Calculated properties

At the SevenNet-0+D3(BJ) (machine-learned potential) level, monoclinic As2 C2 O6 S2 (#15) (under an applied pressure of 6 GPa) shows a cell volume per atom of 12.2 Å^3/atom.

According to r²SCAN, pyrite-type LiO2 has a cell volume per atom of 9.0 Å^3/atom. Experiment gives LiO2 (Fm-3m) a volume of 8.59 Å³/atom (diffraction).